Computed values

formula	symmetry	theory	remark	result	observed
K4As2O7Br2	C2, no. 5	r²SCAN	-	calculated energy band gap 2.1 eV	-
Sr2CrRuO6	C2/m, no. 12	r²SCAN	-	magnetic moment 0.0 Bohr magnetons per atom	-
CeSeSI2	C2/m	r2SCAN+rVV10	-	calculated energy band gap 0.8 eV	-
Na2AgI4	P6_3/mmc, no. 194	r²SCAN	the magnetic order is undecided	site magnetic moment (max.) 0.19 μB; net magnetization 0.00 T; abs(P(E_F)) 0.0 %; FM stabilisation energy against the most favourable competing order -2 meV per magnetic atom	-
NbV2Al	Fm-3m, no. 225	GGA-PBEsol	-	E_form -0.1 eV atom⁻¹	-
KOH·4H2O	P21/c	r2SCAN+rVV10	-	volume 9 Å³/atom	volume = 9.34 Å³/atom (diffraction)
LiYS2	P212121	r²SCAN	-	volume 21 Å³/atom	-
CrTiF5	C2/c, no. 15	r2SCAN+rVV10	-	current spin polarization along the optimal direction 0.0 %; maximum altermagnetic spin splitting 0.00 eV; mean altermagnetic spin-splitting energy ⟨ΔE⟩ 0.000 eV; energy gain of the most stable altermagnetic configuration over the lowest non-altermagnetic one -5.9 meV per magnetic atom	-
LaInBr4	I4_1/amd, no. 141	optB86b-vdW	-	E_form -1.5 eV atom⁻¹	-
YFeC	P4/nmm, no. 129	GGA-PBE	-	E_form -0.2 eV atom⁻¹	-
ThZr2O6	P-31m	r²SCAN	-	mass per unit volume 6.59 g/cm^3; atomisation energy per atom 7.58 eV atom⁻¹	-
FeVMoO7	P-1, no. 2	r2SCAN+U	-	volume 18 Å³/atom	-